First-principles data

| compound | symmetry | case | theory | remark | result | experiment |
|---|---|---|---|---|---|---|
| hcp Mg | P6<sub>3</sub>/mmc | +2% (0001) biaxial strain | r²SCAN | doubtful: the k-mesh, or the interpolation on it, may be too coarse | lattice constant c 5.111 Å; density 1.743 g/cm³; mean distance to the nearest neighbour 3.165 Å; shortest distance from Mg to its first shell of neighbours 3.165 Å; strain normal to the (0001) plane -0.727 % | unstrained Mg (hcp, P63/mmc): a = 3.209, c = 5.211 Å (powder, 300 K, X-ray diffraction); unstrained Mg (hex, P63/mmc): density = 1.74 g/cm³ |
| MgRuCuZn | Pmmm | +3.6% biaxial (001) strain at constant perpendicular cell length | PBEsol | - | density of states within about 0.2 eV of the Fermi level 0.496 states/eV per atom; mean Fermi velocity 3.843 10⁵ m/s; energy relative to the unstrained cell 31.60 meV/atom; mean in-plane stress, positive in tension 9.828 GPa | - |